ZnSnO3 (R32) by LDA → electron effective mass m* 0.19 m0
AgAu4PdSn2 (Pm), ordered Pm structure with 56% unlike-atom pairs by PBEsol → mean density of states in a window of roughly ±0.4 eV centred on EF 0.336 states/eV per atom, energy relative to the Pmm2 ordering 1.804 meV/atom
CsLaS2 (R-3m), +1.6% biaxial strain in the (11-20) plane, other dimensions held by PET-OMat-S (machine-learned potential) → total energy per atom referenced to zero strain 4.358 meV/atom, average in-plane stress (σxx + σyy)/2 (tensile > 0) 1.258 GPa
Cd2BiPS6 (Cmc21) by SevenNet-0+D3(BJ) (machine-learned potential) → formation energy from the elements -0.47 eV atom⁻¹
NaNbF3 (Imma) by r2SCAN (remark: doubtful: the cells may be in different spin or electronic states, so their differences needn't come from the stated change) → calculated band gap 0.00 eV
CsCl-type ScSb by HSE06 → calculated band gap 0.00 eV
AuScO2 (R-3m), constrained to the AgScO2 lattice by PBEsol+U → B0 148 GPa
Li2LaSbTe3S (Pm) by AM05 (remark: doubtful) → electron effective mass m* 0.27 m0
Zr2Sc4FeAs2 (Amm2) by PBEsol → volume per atom 19.0 Å³ per atom
Hg3Zn4S3Te4 (R3m) by PBEsol → formation energy from the elements -0.32 eV atom⁻¹
BiScO3 (Pcca) by r2SCAN → calculated band gap 2.75 eV
La2NAs (P4/mmm) by HSE06 → formation energy from the elements -1.23 eV atom⁻¹
Cs2TlCl5 (I4mm), uniaxial strain ∥ [110]: +1.5% by PBEsol → calculated band gap 2.21 eV
Ta4V5 (I4/mmm) by r2SCAN-L (remark: doubtful: the cells may be in different spin or electronic states, so their differences needn't come from the stated change) → mean density of states in a window of roughly ±0.2 eV centred on EF 1.612 states/eV per atom
NbAu (P4/mmm) by PET-OMat-S (machine-learned potential) → C44 106.5 GPa, Voigt-Reuss-Hill Poisson ratio ν_VRH 0.324, vL (polycrystal) 4.441 km s⁻¹, S-wave velocity of the polycrystalline material 2.268 km s⁻¹, Debye temperature (elastic) 290.1 K
K2PdF3Cl (Amm2) by WC → volume per atom 19.7 Å³ per atom
Zn2Ga2S2Se3 (P-3m1) by LDA → formation energy from the elements -0.61 eV atom⁻¹
Ni7Mg (Fm-3m) by TM → volume per atom 10.9 Å³ per atom
TiNi4Al5 (P4/mmm), (001) plane strained biaxially by +2% by LDA → mean density of states in a window of roughly ±0.2 eV centred on EF 0.499 states/eV per atom
Pb4SSeTe2 (P4/mmm) by HSE06 → calculated band gap 0.46 eV
cinnabar-type HgTe, uniaxially strained by -3.6% along [0001], zero transverse strain by PBEsol → onset of the high-absorption region (α ≥ 10/μm) 1.394 eV, reflectance at 589 nm 57.12 %, index of refraction n for 589 nm light 4.330, extinction coefficient κ (λ = 589 nm) 3.461, index of refraction n for 193 nm light 1.200, extinction coefficient κ (λ = 193 nm) 1.764 [observed: unstrained HgTe (F-43m): refractive index = 3.753 (at 589 nm)]
TiW (P4/mmm) by PBEsol → volume per atom 15.5 Å³ per atom
GeIBr (C2/m) by LDA → calculated lowest direct bandgap 1.919 eV
rock-salt GaTe, uniaxial strain ∥ [110]: +1% by PBEsol → volume per atom 24.4 Å³ per atom [observed: unstrained GaTe (C2/m): volume = 29.94 Å³/atom (diffraction)]